Formula; Space group; System; Method; Remark; Result; observed
monoclinic intermetallic Ni2Cu3; C2/m, no. 12; +1.5% (100) biaxial strain; EAM (force field); -; average volume per atom 12 Å³/atom; -
rhombohedral SnMg2GeO6; R3, no. 146; +2% (11-20) biaxial strain; PBE+D3(BJ); -; "strain energy per atom 7.540 meV/atom; average in-plane stress (σ_xx + σ_yy)/2 (tensile > 0) 5.466 GPa"; -
WC-type molybdenum phosphide; -; +1% (0001) biaxial strain; PBEsol; -; "electronic density of states near the Fermi level (within about 0.2 eV) 0.410 states/eV per atom; Fermi-surface average of v_F 5.985 10⁵ m/s; strain energy per atom 3.214 meV/atom; average in-plane stress (σ_xx + σ_yy)/2 (tensile > 0) 3.855 GPa"; -
TeO2; P42/mnm; -; PBEsol; without LO-TO splitting; ω_max(Γ) 527 1/cm; TeO2 (P41212): highest zone-centre phonon 786 cm⁻¹ (at 85 K, by Raman scattering, on a single crystal)
Hf2VN3; I4/mmm; on the lattice of Hf2ZrN3; PBEsol; -; calculated energy band gap 0.0 eV; -
wurtzite beryllium oxide; P63mc, no. 186; -; revPBE+D3(BJ); -; average electron effective mass 0.53 m₀; -
monoclinic GaInTeSe; P2/m, no. 10; under 2 GPa pressure; PET-OMat-S (machine-learned potential); -; average volume per atom 25 Å³/atom; -
SrNi2Ge2; I4/mmm; at 9 GPa; PBEsol; -; electronic density of states near the Fermi level (within about 0.2 eV) 0.656 states/eV per atom; -
rutile titanium dioxide; -; ε_[001] = -1.2%, uniaxial; PBE; -; "strain energy per atom 1.800 meV/atom; uniaxial stress (tension positive) -4.620 GPa"; -
HfGeTi2O8; Pmm2; -3% biaxial strain in the (001) plane, other dimensions held; rev-vdW-DF2; -; harmonic mean of the directional hole effective masses 2.061 m₀; -
tetragonal Ba3Ti2SnO9 (barium titanium tin oxide); P4/mmm, no. 123; +0.8% (100) biaxial strain; PBE; -; "strain energy per atom 1.394 meV/atom; average in-plane stress (σ_xx + σ_yy)/2 (tensile > 0) 2.293 GPa"; -
Ge2SeTe; -; nanosheet, +2% in-plane uniaxial strain perpendicular to the shortest lattice vector; r2SCAN+rVV10; -; resulting in-plane strain in the transverse direction -0.777 %; -
tetragonal intermetallic Mn2Ir3Ni3; P4mm, no. 99; -; PET-OMat-S (machine-learned potential); -; elastic stiffness coefficient c44 163.3 GPa; -
trigonal SrCd2Sb2 (strontium cadmium antimonide); P-3m1, no. 164; -; PET-OMat-S (machine-learned potential); -; average volume per atom 32 Å³/atom; volume 30.04 Å³/atom (diffraction)
rhombohedral Al2NP; R3m, no. 160; +1.2% (0001) biaxial strain; vdW-DF-cx; -; lowest optical-branch frequency at the BZ center (negative for an imaginary mode) 146.8 1/cm; -
rutile-type iron(II) fluoride; -; -; PBE; -; calculated min. direct gap 0.379 eV; -
tetragonal zirconia; P42/nmc, no. 137; +3.6% (001) biaxial strain; HSE06@PBE; -; calculated energy band gap 5.3 eV; unstrained ZrO2 (tetragonal, P42/nmc): band gap 5.8 eV
Sr3Zr2SnO9; P4/mmm; -; rigid-ion Morse (force field); -; "elastic stiffness coefficient c44 76.47 GPa; ν_VRH 0.260; longitudinal sound velocity v_l (polycrystalline) 7.399 km/s; transverse sound velocity v_t of the polycrystalline aggregate 4.213 km/s; Debye temperature from elastic wave velocities 577.0 K"; -
cubic barium zirconate; -; at the lattice parameters of PbZrO3; LDA; -; calculated min. direct gap 3.347 eV; unstrained BaZrO3 (cubic perovskite, Pm-3m): smallest direct gap 4.86 eV (UV-visible transmittance)
rhombohedral ZrHfC2 (zirconium hafnium carbide); R-3m, no. 166; at the lattice parameters of ZrTaC2; r2SCAN+SOC; -; electronic density of states near the Fermi level (within about 0.2 eV) 0.121 states/eV per atom; -
monoclinic Ti2Pt2GeSi3; Pm, no. 6; -; PET-OMat-S (machine-learned potential); without LO-TO splitting; ω_max(Γ) 386 1/cm; -
TaGeSi; P4/mmm; -; PBEsol; -; "density 10.27 g/cm³; mean distance to the closest neighbouring atom 2.708 Å; a 3.312 Å; cell length c 8.307 Å; mean distance d_avg of the 10 nearest atoms from the Ta site 2.729 Å"; -
orthorhombic intermetallic PdCuSn2; Pnnm, no. 58; -; PBE; -; average volume per atom 20 Å³/atom; -
cubic niobium nitride; Fm-3m, no. 225; -; PBE; without LO-TO splitting; ω_max(Γ) 375 1/cm; -